Simulation summary

Task: estimate the DFT (PBEsol) result for Ag4TeSe2 (space group P1) (-1% uniaxial strain along [100]).
Answer: atomic volume 22.2 Å3/atom

Q: What does DFT (PBEsol) give for intermetallic Ti₃Sn (space group Pm3̄m) (+0.8% isotropic strain within the (001) plane)?
A: The atomic volume is 17.4 Å3/atom.

Task: estimate the GW (G0W0@HSE06) result for Au2CdSiSe4 (space group Pmn21).
Answer: calculated E_g 2.05 eV

Task: estimate the PET-OMAD-S (machine-learned potential) result for Hg₄Pb₃STe₆ (space group R3m).
Answer: E_f -0.14 eV/atom

Task: estimate the DFT (r2SCAN) result for NbNi₃Si₂ (niobium nickel silicide) (space group C2/m).
Answer: E_f -0.56 eV/atom

Task: estimate the DFT (PBEsol) result for WMo₂CrC₄ (tungsten molybdenum chromium carbide) (space group Amm2).
Answer: calculated E_g 0.00 eV

Q: What does hybrid DFT (HSE06) give for GeMoSi (space group P3₂12) (+0.75% isotropic strain within the (112̄0) plane)?
A: The calculated E_g is 0.52 eV.

Task: estimate the MS-B86bl result for intermetallic Sc₃Ir₂Mg₃ (space group P6̄2m).
Answer: density of states within about 0.2 eV of the Fermi energy 0.663 states/eV per atom

Task: estimate the DFT (r2SCAN) result for Fe4Pd3Pt2 (space group Imm2).
Answer: density of states within about 0.2 eV of the Fermi energy 0.643 states/eV per atom, DOS spin polarization near E_F -51.88 % and maximum local spin moment 3.302 μ_B

Task: estimate the HSE06+D3(BJ) result for R-Nb₂O₅ (space group C2/m).
Answer: incompressibility 171 GPa

Q: What does GW (G0W0@r2SCAN) give for Ca₃HfTiO₇ (calcium hafnium titanium oxide) (space group I4mm) (P = 4 GPa)?
A: The calculated smallest valence-to-conduction band gap at the same k-point is 4.191 eV.

Q: What does MACE-MPA-0 (machine-learned potential) give for intermetallic Co₅Pt₄Ni (space group P3m1)?
A: The elastic modulus C44 is 40.31 GPa, the isotropic Poisson ratio (VRH) is 0.352, the aggregate compressional wave velocity V_P is 4.711 km s⁻¹, the polycrystalline transverse sound velocity is 2.250 km s⁻¹ and the Debye temperature derived from elastic moduli is 318.0 K.

Task: estimate the PBEsol+DMFT result for PdNi5Te6Se2 (space group R3m) (at 1.5 GPa).
Answer: largest persistent d-electron local moment in the paramagnet 0.122 μ_B, maximum short-time (τ = 0) d-shell moment 1.036 μ_B and effective mass enhancement 1.232

Task: estimate the MS-PBEl result for NbAg2 (space group Immm).
Answer: E_f 0.24 eV/atom

Q: What does MVS give for BeCdHgSe₃ (beryllium cadmium mercury selenide) (space group P3m1) (biaxially strained by +1% in the (0001) plane, cell otherwise fixed)?
A: The orientationally averaged effective hole mass (harmonic average) is 0.375 m₀.

Q: What does DFT (PBEsol) give for KRhCl₆ (potassium rhodium chloride) (space group R3̄)?
A: The atomic volume is 22.9 Å3/atom.

Q: What does r2SCAN+D3(BJ) give for C₉H₈BrNO (space group P1̄) (P = 8 GPa)?
A: The a-axis length is 6.849 Å, the b is 6.940 Å, the c is 8.393 Å, the crystallographic density D_x is 2.397 g/cm³, the average nearest-neighbor distance is 1.175 Å and the minimum first-shell coordination distance d_min of C is 1.074 Å.
Measurements on C9H8BrNO (P-1) find a = 7.471, b = 7.526, c = 9.411 Å (298 K, X-ray diffraction, on the paper's own axes).

Q: What does SevenNet-0+D3(BJ) (machine-learned potential) give for ZnCdTaN₃ (zinc cadmium tantalum nitride) (space group Cm)?
A: The E_f is -0.44 eV/atom.

Task: estimate the DFT (PBEsol) result for intermetallic RuRhCo₂Al₄ (space group I4/mmm) (-0.75% isotropic strain within the (001) plane).
Answer: atomic volume 12.1 Å3/atom

Task: estimate the hybrid DFT (HSE06) result for K2LiAg3V2O8 (space group P-4) (+2% biaxial strain in the (001) plane, other dimensions held).
Answer: calculated E_g 3.14 eV

Task: estimate the DFT (PBEsol) result for intermetallic NbRh₂ (space group I4/mmm).
Answer: E_f -0.28 eV/atom

Q: What does DFT (r2SCAN) give for ordered Ni₂Si₀.₅Ge₀.₅ (space group Pmn2₁)?
A: The E_f is -0.39 eV/atom.

Task: estimate the PBEsol+DMFT result for V6O (space group P-31m) (on the lattice of Ti6O).
Answer: largest persistent d-electron local moment in the paramagnet 0.863 μ_B, maximum short-time (τ = 0) d-shell moment 2.190 μ_B and effective mass enhancement 1.926

Q: What does DFT (r2SCAN) give for MgHfTiO₅ (magnesium hafnium titanium oxide) (space group Cmc2₁) (+0.8% isotropic strain within the (001) plane)?
A: The a-axis length is 3.893 Å, the b is 10.08 Å, the c is 10.09 Å, the crystallographic density D_x is 5.552 g/cm³, the average nearest-neighbor distance is 1.950 Å and the minimum first-shell coordination distance d_min of Hf is 1.980 Å.